First-principles data

VHf2SeS5 (Cm) by rVV10 → net moment 0.11 μB per atom
Co10NiPtAl4 (Imm2, #44), uniaxial ε_[100] = -4.5%, ε_⊥ = 0 by SevenNet-0 (machine-learned potential) → energy relative to the unstrained cell 24.47 meV/atom, uniaxial stress, positive in tension -16.24 GPa
PdPtB (Fdd2) by r2SCAN meta-GGA → density 13.38 g/cm³, mean distance to the nearest neighbour 2.108 Å, lattice constant a 8.957 Å, lattice constant b 10.84 Å, lattice constant c 6.385 Å
Ba2PbS3 (P-3m1, #164), P3m1 configuration, 17% heteroatomic pairs by CAM-B3LYP → theoretical band gap 4.46 eV
K2UO4 (I4/mmm, #139), +2% biaxial strain parallel to (100) by r2SCAN meta-GGA → lowest optical phonon at the zone centre (negative if imaginary) 92.39 cm⁻¹, mean electronic relative permittivity 3.513, long-wavelength refractive index (mean over directions) 1.874
C16H4I4N4 (P-1, #2) by HSE06+D3 → theoretical smallest direct gap 2.207 eV, hole mass (harmonic mean over directions) 1.069 m_e
TaMo2Pt2Al4 (C222, #21), at 4 gigapascals by r2SCAN+SOC → density of states within about 0.2 eV of the Fermi level 0.710 states/eV per atom
ZnSiO3 (Amm2, #38), constrained to the ZnGeO3 lattice by GW (G0W0@HSE06) → theoretical band gap 5.90 eV
Pb2ZrSnO6 (P4/mmm, #123) by SevenNet-l3i5 (machine-learned potential) → lowest optical phonon at the zone centre (negative if imaginary) -117.5 cm⁻¹
NbSe2 (P63/mmc, #194), -1.5% axial strain in the [1-100] direction by r2SCAN+D3(BJ) → volume 21.5 Å³ per atom [observed: unstrained NbSe2 (P-6m2): volume = 21.56 Å³/atom (diffraction)]
MoIrNi (P21/m), -1.5% biaxial strain in the (001) plane, other dimensions held by HSEsol → density of states within about 0.2 eV of the Fermi level 0.511 states/eV per atom, energy relative to the unstrained cell 13.58 meV/atom, mean in-plane stress, positive in tension -11.57 GPa
beta-ZrSi (Cmcm), -3% uniaxial strain along [001], other dimensions held by r2SCAN+D3(BJ) → density of states within about 0.2 eV of the Fermi level 0.240 states/eV per atom, mean Fermi velocity 5.563 10⁵ m/s, energy relative to the unstrained cell 14.37 meV/atom, uniaxial stress, positive in tension -9.175 GPa
Al2SSe2 (I41md, #109), at 2 gigapascals by TM → volume 24.7 Å³ per atom
HfMoSi (P-62m, #189) by HSE06 hybrid DFT (remark: doubtful: it includes the strain energy of another functional's geometry) → energy of formation -0.68 eV per atom
Ca2Pd3Ga (R-3m, #166) by DFT-LDA → energy of formation -0.84 eV per atom
YAuOS (Cmme), +1% biaxial strain in the (001) plane by OFR2 → mean electron mass 1.17 electron masses
Ni5CuIn2 (R-3m) by r2SCAN meta-GGA → density 9.539 g/cm³, mean distance to the nearest neighbour 2.540 Å, lattice constant a 4.165 Å, lattice constant c 20.39 Å, mean distance from the In site to its 8 nearest neighbours 2.550 Å
CoPdNi4 (C2/m, #12), -3% axial strain in the [100] direction by PBEsol+DMFT → largest lasting moment of a d shell in the paramagnet 1.499 μB, largest instantaneous moment of a d shell 1.834 μB, mass enhancement of the quasiparticles 3.003
Ti3Co5 (Cmmm, #65) by DFT (PBEsol) → lattice constant a 6.389 Å, lattice constant b 7.620 Å, lattice constant c 3.854 Å, density 7.757 g/cm³, mean distance to the nearest neighbour 2.426 Å
Pd12Sn3Sb (Fmm2) by r2SCAN meta-GGA → density of states within about 0.4 eV of the Fermi level 0.406 states/eV per atom
SrZn5Bi4 (P-3m1, #164) by SevenNet-l3i5 (machine-learned potential) → volume 28.0 Å³ per atom
hcp Cu by DFT-LDA → density of states within about 0.2 eV of the Fermi level 0.299 states/eV per atom, mean Fermi velocity 10.51 10⁵ m/s, shear modulus (Hill average) 68.64 GPa, Young's modulus (Hill average) 184.7 GPa, elastic constant C11 295.3 GPa, elastic constant C12 171.9 GPa [observed: Cu (Fm-3m): Young's modulus = 130 GPa (soft); Cu (fcc, Fm-3m): shear modulus = 45 GPa]
Sc3PBi2 (P-3m1) by HSE06 hybrid DFT → density of states within about 0.2 eV of the Fermi level 0.192 states/eV per atom
BaFePtP2 (F222, #22), uniaxial ε_[110] = -4.5%, ε_⊥ = 0 by DFT (PBEsol) → net moment 0.00 μB per atom
TiVO3 (R3c) by GW (G0W0@r2SCAN) → theoretical smallest direct gap 1.063 eV
monoclinic AgCNS, shear strain of +4.5% between the [100] and [010] directions by evGW0@r2SCAN → theoretical smallest direct gap 4.193 eV
L12 TiPd3 by r2SCAN meta-GGA → density of states within about 0.2 eV of the Fermi level 0.511 states/eV per atom, mean Fermi velocity 2.264 10⁵ m/s, shear modulus (Hill average) 94.65 GPa, Young's modulus (Hill average) 245.0 GPa, elastic constant C11 289.2 GPa, elastic constant C12 153.2 GPa
W2S2SeTe (P3m1, #156), -3% biaxial strain parallel to (0001) by PBE0@PBE → theoretical smallest direct gap 2.531 eV
HfMoZr4N6 (Pm), +2.4% uniaxial strain along [001] by MACE-MPA-0 (machine-learned potential) → volume 12.0 Å³ per atom
Sr5TaSb3O15 (P3m1, #156) by BLYP → mean electron mass 0.39 electron masses
CaCrF6 (R-3, #148) by r2SCAN meta-GGA → bulk modulus 12 GPa
KYCl2Br2 (R3m, #160) by DFT (PBEsol) (remark: doubtful) → mean electron mass 2.29 electron masses